At the DFT-HSE06 level, MgIn2Se4 (magnesium indium selenide) [I-42m] shows a calculated smallest direct gap of 1.997 eV.
According to DFT-HSE06, NaBaSeF [P4/nmm] has a calculated smallest direct gap of 3.796 eV.
At the r²SCAN+D3(BJ) level, GeTe2 (germanium ditelluride) [P21/c] (on the lattice of SiTe2) (remark: doubtful: the gap is so narrow that the bands may be crossed or inverted) shows a calculated smallest direct gap of 0.720 eV.
At the HISS level, Mg2CdZn2Se5 [I-4m2] shows a calculated smallest direct gap of 3.032 eV, a hole effective mass (harmonic mean over directions) of 0.417 m_e, an arithmetic mean of the Voigt and Reuss shear moduli of 22.01 GPa, a Hill Young's modulus EH of 58.57 GPa, an elastic stiffness c11 of 94.17 GPa and an elastic stiffness c12 of 29.56 GPa.
According to DFT-r2SCAN, YSc2InN4 [P4/mmm] has a calculated smallest direct gap of 0.810 eV.
At the DD-RSH-CAM level, Sn2PtSe6 [P-31m] (-0.75% biaxial strain in the (0001) plane) shows a calculated smallest direct gap of 1.768 eV.
As measured, CaSiN2 (Pbca) has an optical gap of 4.5 eV (at an unstated temperature, by diffuse reflectance). At the LAK level, CaSiN2 (calcium silicon nitride) [I-42d] shows a calculated smallest direct gap of 4.904 eV.
At the optB86b-vdW level, In2Al3As4Sb [Cm] shows a calculated smallest direct gap of 0.647 eV.